Computed values

We ran DFT-r2SCAN on the neutral In vacancy in B1 InN (supercell of 32 atoms, under nitrogen-rich conditions) and found that its defect formation energy is 4.58 eV.
We ran DFT-r2SCAN on the rock salt NaBr (110) surface (4.2-Å-thick slab) and found that its electron affinity is 1.82 eV. In experiments on NaBr (Fm-3m), the electron affinity is 0.4 eV (experimental parameter quoted from the review by Poole et al.).
We ran DFT-PBE on the pyrite-type PdSe₂ (110) surface (4.4-Å-thick slab) and found that its work function is 4.94 eV. Experimentally, PdSe2 (puckered pentagonal layered, Pbca) has a work function of 4.88 eV (film, 20 layers, Kelvin probe force microscopy).
We ran DFT-PBE on the (0001) surface of corundum-type Ti2O3 (R-3c) (4.7 Å film) and found that its surface energy is 1.04 J/m².
When the orthorhombic Ga₂Zr (010) surface (Cmmm) (13.0-Å-thick slab) is calculated with DFT (LDA), the theoretical band gap is 0.00 eV.
When a Ga-for-Si substitution in tetragonal Co₂ThSi₂ (I4/mmm) (1 out of 10) is calculated with DFT-r2SCAN (remark: doubtful: the average over energy may be far from the value at the Fermi level itself, and can even change the other way), the spin polarisation near the Fermi level is 23.33 %.
We ran HSE06@PBE on a free-standing 2D crystal of monoclinic In₄Se₃S (Cm) (1 layer thick) (remark: doubtful) and found that its electron affinity is 4.08 eV.
When monoclinic AlInSc₃N₅ (Cm) is calculated with DFT-PBEsol, the mean electron mass is 0.60 electron masses.
When a substitutional Cd atom in gray antimony (Sb) (1 out of 32) is calculated with DFT-PBEsol, the density of states within about 0.4 eV of the Fermi level is 0.322 states/eV per atom.
When trigonal CaBa₂F₆ (P-3m1) is calculated with PET-MAD-S 1.6 (machine-learned potential), the shear modulus (Hill average) is 25.27 GPa, the Young's modulus (Hill average) is 67.15 GPa, the elastic constant C11 is 93.29 GPa, the elastic constant C12 is 53.21 GPa, the elastic constant C13 is 46.62 GPa and the elastic constant C33 is 108.8 GPa.
When a free-standing 2D crystal of PbZn₃Si₂Cl₁₈ is calculated with DFT-PBEsol, the ionization potential is 7.55 eV.
When a free-standing 2D crystal of γ-GaSe (1 layer thick) is calculated with rSCAN, the electron affinity is 3.56 eV. In the lab, GaSe (phase not stated) shows an electron affinity of 3.35 eV.